Simulation summary

## Ca4Ru3SbO14 in R-3m
r²SCAN results
bulk modulus: 166 GPa

## ScTi4Mn2 in I4/mmm
r²SCAN results
bulk modulus: 82 GPa

## ZrP2S6 in C2/m
r2SCAN+rVV10 results
bulk modulus: 18 GPa

## K2Nb3SbO11 in P-1
r²SCAN results
bulk modulus: 172 GPa

## V2GaC in P63/mmc
r²SCAN results
bulk modulus: 189 GPa

## P3O7 in Cc
r2SCAN+rVV10 results
bulk modulus: 41 GPa

## TiTa2Cr6 in I4_1/amd
r²SCAN results
bulk modulus: 245 GPa

## TeSeO4 in Pmc2_1
r2SCAN+rVV10 results
bulk modulus: 38 GPa

## BaSiF6 in R-3m
r²SCAN results
bulk modulus: 62 GPa

## BeB4O6(OH)2 in P2_1
r²SCAN results
bulk modulus: 139 GPa

## V3GaC in Cmcm
r²SCAN results
bulk modulus: 195 GPa

## TiTa2V2C4As in P6_3/mmc
PBEsol results
bulk modulus: 269 GPa

## TiGeO3 in R-3
r²SCAN results
bulk modulus: 36 GPa

## CoO(OH) in Pnma
r2SCAN+rVV10 results
bulk modulus: 177 GPa

## YMgZrN3 in C2/m
r²SCAN results
bulk modulus: 180 GPa

## Cu2CdGeSe2S2 in C2
r²SCAN results
bulk modulus: 70 GPa

## ZrWC2 in P4/mmm
r²SCAN results
bulk modulus: 300 GPa

## TlFeO2 in R-3c
r2SCAN+U results
bulk modulus: 62 GPa

## Fe16Al6GeO32 in P1
r²SCAN results
bulk modulus: 198 GPa

## Ba2Cu5O10 in P2/m
r²SCAN results
bulk modulus: 46 GPa

## B1 InN
r²SCAN results
bulk modulus: 186 GPa
lab value: bulk modulus = 170 GPa

## W2Tc2H3 in Pbam
r²SCAN results
bulk modulus: 315 GPa

## ordered K0.5Na0.5WO3 in P4/mmm
r²SCAN results
bulk modulus: 228 GPa

## ZnNiFeInO5 in P3m1
r2SCAN+U results
bulk modulus: 167 GPa

## SrIr2As2 in I4/mmm
r²SCAN results
bulk modulus: 98 GPa

## V3Rh2 in I4/mmm
r²SCAN results
bulk modulus: 190 GPa

## NaCaGd2Y3O5Br2Cl4 in Cm
r²SCAN results
bulk modulus: 27 GPa

## In3WO6 in R-3
r2SCAN+U results
bulk modulus: 184 GPa

## wurtzite BeTe
r²SCAN results
bulk modulus: 59 GPa
lab value: BeTe (zinc blende (B3), F-43m): bulk modulus = 66.8 GPa (powder, 300 K)

## NaRaP in Pnma
r²SCAN results
bulk modulus: 32 GPa

## TiNb4Te2Se6 in P6_3/mmc
r²SCAN results
bulk modulus: 69 GPa

## Fe4Os3Ir9 in Pm-3n
r²SCAN results
bulk modulus: 309 GPa